First-principles data

| Crystal | Space group | System | Functional | Remark | Computed min. direct gap [eV] | measured |
|---|---|---|---|---|---|---|
| Cd5S4Se | R3m | (11-20) surface, 6.2 Å film | PBEsol | - | 1.691 | - |
| B2NP | R3m | (11-20) surface plane, 7.2 Å film | PBEsol | doubtful: the gap is so narrow that the bands may be crossed or inverted | 0.724 | - |
| double perovskite La2MgO6Ti | - | - | PBEsol | - | 3.255 | - |
| W3MoS6Se2 | Cm | sheet, 1 layer | PBE+D3(BJ) | - | 1.757 | - |
| chalcopyrite silver gallium sulfide | - | (110) surface plane, 4.1 Å film | HSE06@PBE | - | 3.837 | bulk AgGaS2 (I-42d): band gap = 2.56 eV |
| GaNO4 | I-4 | (100) surface plane, 4.5 Å film | HSE06@PBE | - | 5.360 | - |
| HfSiO4 | Cmmm | (010) surface, 13.0 Å film | r²SCANh | - | 3.002 | - |
| Li2GeO3 (lithium metagermanate) | Cmc21 | (110) surface plane, 9.5 Å film | HSE06@PBE | - | 5.291 | bulk Li2GeO3 (Cmc21): optical gap = 6.0 eV |
| rocksalt lead telluride | Fm-3m | (001) surface plane, 16.1 Å film | optB88-vdW | - | 0.875 | bulk PbTe (rocksalt, Fm-3m): smallest direct gap = 0.32 eV (300 K) |
| NaCl-type strontium sulfide | - | - | LDA | - | 2.654 | smallest direct gap = 4.83 eV (NaCl type, single crystal, 2 K, direct gap at X point) |
| CdCl2 (cadmium chloride) | P-4m2 | freestanding sheet, 4 layers | HSE06@PBE | - | 4.414 | bulk CdCl2 (R-3m): band gap = 6.4 eV (single crystal, near-normal-incidence reflectance) |
| alpha-copper indium diselenide | - | (110) surface plane, 8.2 Å film | PBEsol | - | 0.664 | bulk CuInSe2 (chalcopyrite, I-42d): band gap = 1.04 eV (300 K) |
| 2H-lead iodide | - | freestanding sheet, 1 layer | PBE0@PBE | - | 4.309 | bulk PbI2 (P-3m1): band gap = 2.4 eV (approximate) |
| InGaN2 | Cm | (010) surface, 8.4 Å film | PW91 | - | 0.860 | In0.5Ga0.5N (alloy, wurtzite, P63mc): band gap = 1.75 eV (film, 295 K, optical absorption) |
| Al4As5Ga | Imm2 | (100) surface plane, 6.0 Å film | HSE06@PBE | - | 1.140 | - |
| wurtzite cadmium telluride | P63mc | (10-10) surface plane, 4.0 Å film | HSE06@PBE | - | 2.374 | CdTe (wurtzite, P63mc): band gap = 1.53 eV (nanostructure, micro-photoluminescence) |
| BiSbSe2Te | R-3m | - | HSE06 | - | 0.654 | BiSbSe2Te (tetradymite solid solution, R-3m): band gap = 0.3 eV (77 K, scanning tunneling spectroscopy) |
| AsBeLi | P4/nmm | - | HSE06 | - | 1.968 | - |
| LaCuOSe (lanthanum copper oxyselenide) | P4/nmm | (100) surface plane, 6.0 Å film | HSE06 | - | 1.870 | bulk LaCuOSe (P4/nmm): band gap = 2.8 eV (direct) |
| Ag2GeS3 | Cmc21 | (010) surface plane, 3.5 Å film | PBEsol | - | 1.458 | bulk Ag2GeS3 (Cmc21): smallest direct gap = 2.13 eV (powder, UV-vis diffuse reflectance) |
| zincblende GeSi | - | (110) surface plane, 3.9 Å film, hydrogen-capped | HSEsol | - | 2.851 | - |
| NbO5V | Cm | (010) surface plane, 3.7 Å film | HSE06 | - | 3.882 | - |
| SnF4 | I4/mmm | sheet, 1 layer | r²SCAN+D3(BJ) | - | 5.290 | - |
| AlN (aluminum nitride) | P-6m2 | freestanding sheet, 3 layers | HSE06@PBE | - | 4.400 | AlN (F-43m): smallest direct gap = 5.93 eV (film, spectroscopic ellipsometry) |